DFT results

crystal  symmetry  system  experiment  theory  computed band gap [eV]
TiCo  -  (001) film, about 8 Å thick, with Ir for the outermost Co  -  HSE06  0.0
Co$_5$NiAl$_6$  Immm  -  -  v2-sregTM  0.0
CdTe  Pbca  (010) surface, 9.2 Å film  bulk CdTe (phase not stated): band gap = 1.5 eV (bulk crystal)  PBEsol  1.7
LaCo$_2$Zn$_5$  -  thin (010)-oriented layer, about 7 Å thick (on the ordered crystal's own axes)  -  HSEsol  0.0
HNiOCl  P6$_3$mc  -  -  HSE06  4.4
AuBi2F12  P-1  sheet, 1 layer  -  HISS+SOC  0.0
Ta$_2$SnO$_6$(010)  C2/m  5.8 Å film  -  mBEEF  3.0
HgTlInPbBr$_4$  Cm  -  -  DD-r2SCANH  2.4
ordered Ga$_{0.6}$Al$_{0.4}$P$_{0.6}$Sb$_{0.4}$  R3m  -  -  HISS+SOC  0.5
Ca$_2$PdAu  -  thin (010)-oriented layer, about 9 Å thick (on the ordered crystal's own axes)  -  HSE06  0.0
cobalt phosphoselenide(001)  P2$_1$3  11.0 Å film  -  HSEsol  1.0
NiBiTe  P3m1  -  -  HSE06  0.0
IrCo$_7$Ni$_2$  C2/m  -  -  PBEsol+DMFT  0.0
ordered ScTe$_{0.5}$Se$_{0.5}$(11$\bar{2}$0)  P$\bar{6}$m2  9.7 Å film  -  HISS  0.0
Ti$_3$Au$_5$  P4/mmm  -  -  PBEsol+SOC  0.0
Sc$_3$Zr$_2$Co$_2$  C2/m  -  -  r2SCAN  0.0
KZnP(11$\bar{2}$0)  P6$_3$/mmc  8.1 Å film  -  r2SCAN+rVV10  1.8
Rb$_2$AgNbS$_4$  -  thin (010)-oriented layer, about 14 Å thick, with Te for the outermost S  -  HISS+SOC  2.1
CaF2  Fm-3m  (311) surface, 9.8 Å film  bulk CaF2 (Fm-3m): band gap = 12.0 eV  HSEsol  7.8
Y3ScIn4  -  (110) film, about 10 Å thick, with Al for the outermost In  -  HSE06  0.0
HgSSeTeZn$_2$  No. 8  -  -  HSE06  0.6
Ga6Te3SeS2  Cm  -  -  HSE06+D3(BJ)  1.8
silver mercury iodide(101)  I$\bar{4}$2m  5.7 Å film  Ag2HgI4 (I-4): band gap = 2.45 eV (nanostructure, diffuse reflectance)  GW (G0W0 from PBE)  4.1
MgLaZnIn$_2$  I$\bar{4}$m2  -  -  HSE06  0.0
Ca$_3$RhSn$_3$(001)  C2/m  14.2 Å film  -  HSE06  0.0
Y$_3$RuAl$_3$Sn$_2$(10$\bar{1}$0)  P$\bar{6}$2m  12.4 Å film  -  vdW-DF2  0.0
CrTi$_2$NbN$_4$  P2/m  -  -  PBEsol  0.0
Ru$_2$CoCuAl$_4$(110)  P4mm  4.2 Å film  -  HSE06  0.0
NdIrP(110)  I4$_1$md  4.3 Å film  -  PBEsol+SOC  0.0
MgBeSe$_2$(11$\bar{2}$0)  P3m1  9.7 Å film  -  PBE0@PBE  4.6
TiRh$_2$  Pnma  -  -  HSE06  0.0
SnBiSe3  P21/m  (010) surface, 4.0 Å film  -  HSE06  0.3